DFT results

LiInSe₂ (P-4m2) was studied in MACE-MPA-0+D3(BJ) (machine-learned potential), where its K0 equals 38 GPa.
Within rev-vdW-DF2, Cd₂Bi₂Te₅ (P-3m1) (uniaxial strain ε = +1.5% along [1-100]) is found to have a length of lattice vector a of 4.568 angstrom, a length of lattice vector c of 17.08 angstrom, a D_calc of 6.967 g/cm^3, a mean nearest-neighbor separation of 2.985 angstrom, a shortest center-to-vertex distance in the Cd coordination polyhedron of 2.777 angstrom and a longest center-to-vertex distance in the Cd coordination polyhedron of 2.778 angstrom.
Nb₃RuCN₂ (I4mm) was studied in rVV10, where its volume equals 12.1 Å3/atom.
Within PBE+D3(BJ), Sr₂OTe (R-3m) is found to have a volume of 25.6 Å3/atom.
Within PBE, ordered Ta₀.₂₅Nb₀.₇₅N (C2/m) is found to have a heat of formation of -1.06 eV per atom.
ordered Cd₀.₅Zn₀.₅Te (P3m1) was studied in MACE-MPA-0 (machine-learned potential), where its K0 equals 39 GPa.
Within mBJ, ZnSnO2 (P4mm) (remark: doubtful) is found to have an electron effective mass of 0.61 m_0.
InAl₂As₂Sb (Imm2) (uniaxial strain ε = +0.8% along [010]) was studied in LDA, where its E_strained − E_unstrained equals 0.484 meV atom⁻¹ and its uniaxial stress (tension positive) equals 0.736 GPa.
Within r2SCAN+D3(BJ), Zr₂As₃PS₁₂ (Pm) (sheared by +2.25% between the [001] and [010] axes) is found to have a lowest Γ-point phonon frequency excluding acoustic modes (imaginary reported as negative) of 51.14 cm⁻¹, an orientationally averaged electronic relative permittivity εr,∞ of 6.276 and an isotropically averaged refractive index n(λ → ∞) of 2.505.
Within PBEsol, SrC₂N₂Se₂ (C2/c) (uniaxial strain ε = -3.6% along [001]) is found to have a length of lattice vector a of 10.43 angstrom, a b-axis lattice constant of 6.765 angstrom, a length of lattice vector c of 7.822 angstrom, a D_calc of 3.581 g/cm^3, a mean nearest-neighbor separation of 1.560 angstrom and a shortest center-to-vertex distance in the C coordination polyhedron of 1.188 angstrom.
Within PBE, double perovskite Sr₂AlTaO₆ is found to have a volume of 12.1 Å3/atom.
Within MACE-MPA-0 (machine-learned potential), β′-TaRu (biaxial ε∥ = +2%, (001) plane) is found to have a volume of 16.2 Å3/atom. As measured, unstrained TaRu (P4/mmm) has a volume of 15.79 Å³/atom (diffraction).
Sr₃Ti₃In₂C₂ (P-4m2) (constrained to the Sr₃Hf₃In₂C₂ lattice) was studied in PBEsol, where its calculated bandgap energy equals 0.00 eV.
SrPtSb (P-6m2) (+1.5% biaxial strain in the (0001) plane) was studied in PBE (remark: doubtful), where its E_strained − E_unstrained equals 5.750 meV atom⁻¹.
Ni4AgCuSn2 (P4/mmm) was studied in LDA, where its density of electronic states g(E) within roughly 0.2 eV on either side of the Fermi level equals 0.612 states/eV per atom.
SiGeN₂O (P2₁) was studied in HSE06@PBE, where its calculated bandgap energy equals 5.38 eV.
Within LDA, W2S3Te (P3m1) (remark: doubtful: it includes the strain energy of another functional's geometry) is found to have a heat of formation of -0.75 eV per atom.
Within SevenNet-l3i5 (machine-learned potential), HfGe₃O₈ (Immm) is found to have a heat of formation of -2.03 eV per atom.
Within HSE06@PBE, Cs2Sn2Cl3Br3 (P4mm) (+1.6% uniaxial strain along [100], other dimensions held) is found to have a calculated bandgap energy of 1.14 eV. Measurements on unstrained CsSnCl1.5Br1.5 (alloy, Pm-3m) find a band gap of 2.26 eV (diffuse reflectance).
Within PBEsol, VTa (Cmmm) is found to have a density of electronic states g(E) within roughly 0.2 eV on either side of the Fermi level of 1.656 states/eV per atom and a mean Fermi velocity ⟨vF⟩ of 3.985 10⁵ m/s.
Within HSE06, a 2D sheet of CeLaTe₆ is found to have a magnetic moment per atom of 0.12 Bohr magnetons per atom.
Within PBEsol, K₄AlTaCl₁₂ (R-3m) is found to have a calculated direct band gap of 1.330 eV.
WMoS₂Se₂ (P3m1) (biaxial ε∥ = +4.5%, (0001) plane) was studied in SevenNet-l3i5+D3(BJ) (machine-learned potential), where its volume equals 19.6 Å3/atom.
Within PBEsol, TaCo₂Al (P4/mmm) is found to have a magnetic moment per atom of 0.36 Bohr magnetons per atom. In experiments on TaCo2Al (L2_1, Fm-3m), the saturation moment per atom is 0.375 μB.
Within r2SCAN, Li₂AgBi (F-43m) (uniaxial strain ε = +1.5% along [001]) is found to have a volume of 19.5 Å3/atom. When unstrained Li2AgBi (F-43m) is measured, the volume is 19.10 Å³/atom (diffraction).
Within PBEsol, NaO₃Br (P2₁3) (constrained to the NaO₃Cl lattice) is found to have a calculated bandgap energy of 4.38 eV. In experiments on unstrained NaO3Br (P213), the optical gap is 4.85 eV (single crystal, fundamental absorption, indirect transitions, optical absorption).
Hf2TaNbC4 (P2/m) was studied in PBE, where its volume equals 11.8 Å3/atom.
Within PET-OMAD-S+D3(BJ) (machine-learned potential), Hf2Zr2SnS10 (P-3m1) (remark: without LO-TO splitting) is found to have a highest phonon wavenumber at q = 0 (without LO–TO splitting) of 361 cm⁻¹.
Within PBE, NiCu₃ (Cmmm) (biaxial ε∥ = +2.4%, (100) plane) is found to have a volume of 12.0 Å3/atom.
Within HSE06@PBE, SrLa2P2Cl2 (Cc) (+1% biaxial strain in the (001) plane, other dimensions held) is found to have a calculated bandgap energy of 1.95 eV.
rhombohedral LiNbO₃ (R3c) was studied in GW (G₀W₀@PBE), where its calculated bandgap energy equals 5.02 eV. Experimentally, LiNbO3 (R3c) has an optical gap of 3.7 eV (single crystal).
Within PBEsol, ordered Sc₀.₅In₀.₅N (Cm) (uniaxial strain ε = -3.6% along [100]) (remark: doubtful) is found to have an electron effective mass of 0.36 m_0.